First-principles data

| formula | space group | system | method | result | measured |
|---|---|---|---|---|---|
| tetragonal CoNi | P4/nmm, tetragonal | - | HSE | density of states within about 0.2 eV of the Fermi level 0.442 states/eV per atom; spin polarisation near the Fermi level -58.08 %; largest spin moment on one atom 2.070 μB | CoNi (alloy, Fm-3m): ordered moment 1.8 μB (for Co, neutron diffuse scattering) |
| hcp Mn | - | P = 10 GPa, initial structure: hcp | r²SCAN | density of states within about 0.2 eV of the Fermi level 1.190 states/eV per atom | - |
| tetragonal ScAg5As | P4/mmm, tetragonal | - | GGA-PBEsol | density of states within about 0.2 eV of the Fermi level 0.535 states/eV per atom; shear modulus (Hill average) 22.94 GPa; Young's modulus (Hill average) 63.70 GPa; elastic constant C11 119.2 GPa; elastic constant C12 75.45 GPa; elastic constant C13 88.45 GPa | - |
| hexagonal CoGe | P63/mmc, hexagonal | initial structure: P63/mmc | MS-PBEl | density of states within about 0.2 eV of the Fermi level 0.514 states/eV per atom; mean Fermi velocity 5.140 10⁵ m/s | - |